Computed values

| formula | symmetry | system | functional | remark | result | lab value |
|---|---|---|---|---|---|---|
| Ba2MgF6 | - | (100) film, about 8 Å thick (on the ordered crystal's own axes) | DFT-LDA | - | ionization potential (IP) 7.22 eV | - |
| CuFrO(100) | Cmcm, No. 63 | 12.2 Å slab | HSE06 hybrid DFT | - | electron affinity 1.29 eV | - |
| BiRhS | P2_13, No. 198 | Te-on-Bi substitution, on 1 of 8 sublattice sites | HSE06 hybrid DFT | doubtful: it includes the strain energy of another functional's geometry | substitution energy 0.30 eV | - |
| CoPtNi6 | P-6m2 | neutral Ni vacancy (site 1 of 2), 24-atom cell, from the pure elements | HSE06 hybrid DFT | doubtful: it includes the strain energy of another functional's geometry | formation enthalpy 0.58 eV | - |
| PtZr3N(110) | Cmcm, No. 63 | 12.8 Å slab | HSE06 hybrid DFT | - | E_vac − EF 3.19 eV | - |
| Fe2GeO5 | Cmcm, No. 63 | - | DFT (PBEsol) | - | net spin moment 0.97 μ_B/atom | - |
| ZrIrP | P31m | - | HSEsol | - | near-Fermi-level density of states (DOS, window half-width ≈ 0.4 eV) 0.431 states/eV per atom | - |
| In4Cu2Au(100) | C2/m, No. 12 | 10.7 Å slab | DFT (PBEsol) | doubtful | near-Fermi-level density of states (DOS, window half-width ≈ 0.2 eV) 0.434 states/eV per atom | - |
| Nb7TaN5 | Amm2, No. 38 | neutral interstitial H, relative to the pure elements, supercell of 26 atoms | HSE06 hybrid DFT | doubtful: it includes the strain energy of another functional's geometry | formation enthalpy -0.23 eV | - |
| CsCl-type CoTi | - | Cr-on-Ti substitution, on 1 of 16 sublattice sites | DFT (PBEsol) | - | near-Fermi-level density of states (DOS, window half-width ≈ 0.4 eV) 1.078 states/eV per atom; near-EF spin polarization 13.39 %; net magnetic moment of the simulation cell (spin only) 14.49 μB; max. atomic spin moment ms 2.500 μB | - |
| InV4Nb | F-43m, No. 216 | neutral vanadium on the In site, 24-atom simulation cell | SCAN+rVV10 | - | near-Fermi-level density of states (DOS, window half-width ≈ 0.4 eV) 1.106 states/eV per atom | - |
| CaBa5(10-10) | P-62m, No. 189 | 19.1 Å slab | HSE06 hybrid DFT | - | calculated bandgap energy 0.00 eV | - |
| Rb2CuAuCl6 | I4/mmm | (100) surface, 10.5 Å film | DFT-LDA | - | electron affinity 5.43 eV | - |
| Mn4TaTi | F-43m, No. 216 | - | PBEsol+DMFT | - | max. long-lived d moment (PM state) 0.804 μB; highest instantaneous on-site magnetic moment of the d electrons 2.174 μB | - |
| MgMn2Rh3 | P4/mmm | (101) surface, 11.4 Å film | r2SCAN+rVV10 | - | near-Fermi-level density of states (DOS, window half-width ≈ 0.2 eV) 0.836 states/eV per atom; near-EF spin polarization 49.33 %; max. atomic spin moment ms 4.225 μB | - |
| Sr2Si | Pnma, No. 62 | - | rSCAN | doubtful: it includes the strain energy of another functional's geometry | formation enthalpy -0.45 eV atom⁻¹ | formation enthalpy -119.1 kJ/mol (powder, 298 K, Knudsen effusion mass spectrometry and weight loss) |